DFT results

| formula | space group | case | method | average volume per atom [Å3/atom] | measured |
|---|---|---|---|---|---|
| TaMo2N3 | P-3m1, no. 164 | - | PBEsol | 10.1 | - |
| Sr2RuSnO6 | I4/m, no. 87 | - | r2SCAN | 12.8 | - |
| MgLi2 | Fd-3m, no. 227 | biaxially strained by +2% in the (001) plane | MEAM (force field) | 20.9 | - |
| cassiterite (SnO2) | - | uniaxial strain ∥ [001]: +1.5% | PBEsol | 12.2 | unstrained SnO2 (P42/mnm): volume = 11.91 Å³/atom (diffraction) |